Computed values

- ThRhAs [F-43m]: TM median optical transition energy 2.810 eV
- SnGa4S7 [Pc], -2% biaxial strain in the (001) plane: GLLB-SC calculated bandgap 3.90 eV [expt.: unstrained SnGa4S7 (Pc): band gap 3.1 eV]
- HfWN2 [P-6, hexagonal], (10-10) plane strained biaxially by +1.6%, remaining dimensions unchanged: DFT-r2SCAN average distance from each atom to its closest neighbor 2.104 angstrom, shortest Hf nearest-neighbour distance 2.107 angstrom, longest Hf–neighbour distance in the first coordination sphere 2.247 angstrom
- Co2PdNi4 [I4mm, tetragonal]: DFT-r2SCAN net spin moment 0.99 μB per atom
- Pb6STe5 [C2/m, monoclinic], (010) plane strained biaxially by +2%, remaining dimensions unchanged: DFT-r2SCAN electron band mass 0.16 m₀
- ZrSeTe [I212121, orthorhombic]: GW (G0W0@HSE06) photon energy at which the absorption coefficient reaches 10 μm⁻¹ 2.774 eV, reflectance (589 nm) 22.11 %, refractive index at a wavelength of 589 nm 2.775, extinction coefficient κ (λ = 589 nm) 0.000, refractive index at a wavelength of 193 nm 1.461, extinction coefficient κ (λ = 193 nm) 1.514
- HfPd [P4/nmm, tetragonal]: optB88-vdW density of states N(E) averaged over approximately E_F ± 0.2 eV 0.829 states/eV per atom, average electron speed at the Fermi level 2.589 10⁵ m/s
- BaFe2Si [P63/mmc, hexagonal]: DFT-r2SCAN (remark: doubtful) arithmetic mean of the Voigt and Reuss shear moduli 30.55 GPa, Hill-averaged Young's modulus 78.74 GPa, elastic tensor component C11 169.0 GPa, elastic tensor component C12 54.69 GPa, elastic tensor component C13 13.84 GPa, elastic tensor component C33 93.78 GPa
- V7Mn [I4/mmm, tetragonal]: optB88-vdW atomic volume 12.8 Å3/atom
- Mn2IrCo2PdGa2 [P-4m2, tetragonal], (001) plane strained biaxially by +2.4%, remaining dimensions unchanged: DFT-r2SCAN net spin moment 1.23 μB per atom
- PtNi7 [P-6m2, hexagonal], biaxially strained by +2.4% in the (0001) plane: MEAM (force field) atomic volume 11.9 Å3/atom
- ScAuCd [P4/mmm, tetragonal]: PET-OMAD-S (machine-learned potential) atomic volume 19.1 Å3/atom
- Na3Li3Zn2NiO6 [P31m, trigonal]: DFT-r2SCAN spin polarization near the Fermi level -99.99 %, maximum local spin moment 1.554 μB
- YI3 [P63/m, hexagonal]: HISS calculated minimum direct energy gap 3.625 eV
- PPbF7 [P-1, triclinic]: r2SCAN+rVV10 bulk modulus B_0 42 GPa
- MgBeMn2Te4 [Cm, monoclinic]: DFT-PBEsol atomic volume 28.1 Å3/atom